| Formula | Space group | Method | Formation energy [eV per atom] | expt. |
|---|---|---|---|---|
| ScMgGa | P-62m, no. 189 | PBE | -0.4 | - |
| GeTe3 | C2/m, no. 12 | r2SCAN+rVV10 | 0.0 | - |
| NaLiMoO4 | Cmcm, no. 63 | r2SCAN | -2.2 | - |
| HfTiNi2P2 | Pmn21 | r2SCAN | -1.1 | - |
| Ba4Ca2Al9 | R3m, no. 160 | r2SCAN | -0.3 | - |
| diyttrium triselenide (Y2Se3) | Fddd, no. 70 | r2SCAN+rVV10 | -2.2 | - |
| NdPO4 | P21/c | r2SCAN | -3.3 | formation enthalpy = -1965 kJ/mol (monazite, powder, 298.15 K, high temperature drop solution calorimetry) |
| Er2NiSb2 | P-4m2 | r2SCAN | -1.1 | - |
| Y5Ni2Bi | I4/mcm, no. 140 | r2SCAN | -0.5 | - |
| Y2Co3Ru2B4 | Fmmm | PBE | -0.5 | - |
| LiBiO2 | C2/c | r2SCAN+D4 | -1.6 | - |
| TlSbO2 | I-4, no. 82 | r2SCAN+rVV10 | -1.2 | - |
| Y2ZrSe5 | Pnma, no. 62 | r2SCAN | -1.9 | - |
| ThO(TeO3) | P21/c, no. 14 | r2SCAN+D4 | -2.6 | - |
| RhIr3Al4 | I4/mmm, no. 139 | r2SCAN | -1.1 | - |
| Ca2Pt | Pnnm, no. 58 | PBE | -0.7 | - |
| NaTa3N5 | Cmcm, no. 63 | PBE | -0.9 | - |
| lanthanum sulfoiodide (LaSI) | Pbca, no. 61 | r2SCAN+rVV10 | -2.2 | - |
| SrRh2B2 | Fddd, no. 70 | r2SCAN | -0.6 | - |
| MgTiIr2Sb2 | P-4m2 | r2SCAN | -0.7 | - |
| PbBrF | P4/nmm | r2SCAN | -1.9 | - |
| Hf2PdZn2 | I4/mmm | PBEsol | -0.3 | - |
| YNiSiH | P4/nmm | r2SCAN | -0.8 | - |
| La6ThO10(O2) | P2/m, no. 10 | r2SCAN | -3.5 | - |